crystal & symmetry & system & method & remark & result & lab value \\
\hline
K$_{2}$TaNbO$_{6}$ & #225 & - & LDA & - & ΔH$_{f}$ -2.99 eV/atom & - \\
RhCu$_{3}$ & #65 & - & PBEsol & - & V/N 12.0 Å^3/atom & - \\
SnSi$_{5}$C$_{6}$ & #156 & neutral Li interstitial (Li$_\text{i}$), calculated in a cell of 48 atoms & HSE06 & doubtful & calculated largest gap near E$_{F}$ 1.413 eV; M$_{tot}$ per cell 0.500 μ_B; highest spin moment of any atom 0.009 μ_B & - \\
BaSrHfSnO6 & I-4 & - & PBEsol & - & ΔH$_{f}$ -2.92 eV/atom & - \\
zinc-blende SiGe & - & (110) facet, d$_{slab}$ = 9.9 Å, hydrogen termination & HSE06@PBE & - & calculated bandgap 1.77 eV & Si0.5Ge0.5 (alloy, amorphous): optical gap 1.43 eV (film, hydrogenated a-Si,Ge:H, about 50 at.% Ge, magnetron sputtered, Tauc plot) \\
BN & P-6m2 & sheet, 1 layer & LDA & - & ionization potential 6.08 eV & - \\
BaPbSn$_{2}$O$_{6}$ & #225 & - & LAK & - & V/N 14.1 Å^3/atom & - \\
Ga2PSb & - & (11-20) film, about 8 Å thick ({110} on the underlying cubic axes) & PBE & - & ionization potential 4.86 eV & - \\
Mg$_{5}$HgSSe$_{5}$ & #8 & - & PBEsol & - & calculated density 3.994 g cm⁻³; mean NN distance 2.540 Å; length of lattice vector a 15.40 Å; lattice parameter b 4.212 Å; cell length c 9.938 Å; conventional-cell β 104.9 deg & - \\
InGa$_{5}$P$_{3}$Sb$_{3}$ & #6 & - & MS2 & - & average electron effective mass 0.08 mₑ & - \\
cubic CsCaCl$_{3}$ & - & Ca-site Cd (Cd$_\text{Ca}$), 1 in every 7 substituted & LDA & - & substitution energy 4.21 eV & - \\
FeCo$_{2}$Ni & #123 & (110) facet, 5.2 Å thick layer & PBEsol & - & surface energy 2.83 J m-2 & - \\
VSb$_{2}$ & #140 & (101) facet, 6.3 Å thick layer & LDA & - & work function φ 4.67 eV & - \\
NbCo$_{2}$Al & #123 & (110) facet, 5.9 Å thick layer & PBEsol & - & mean density of states in a window of roughly ±0.2 eV centred on E$_{F}$ 0.857 states/eV per atom & - \\
In$_{2}$Al$_{3}$Ga$_{3}$N$_{2}$As$_{6}$ & #5 & - & PBEsol0 & doubtful: it includes the strain energy of another functional's geometry & InGa$_{3}$NAs$_{3}$–InAl$_{3}$NAs$_{3}$ mixing energy (Pmm2 endmembers as reference) 6.283 meV atom⁻¹ & - \\
K2PtC2 & P-3m1 & - & PBE & - & length of lattice vector a 5.201 Å; cell length c 5.240 Å; calculated density 4.022 g cm⁻³; mean NN distance 2.127 Å; mean interatomic distance between potassium and its 15 nearest neighbouring atoms 3.574 Å & a = 5.094, c = 5.227 Å (4 K, neutron powder diffraction) \\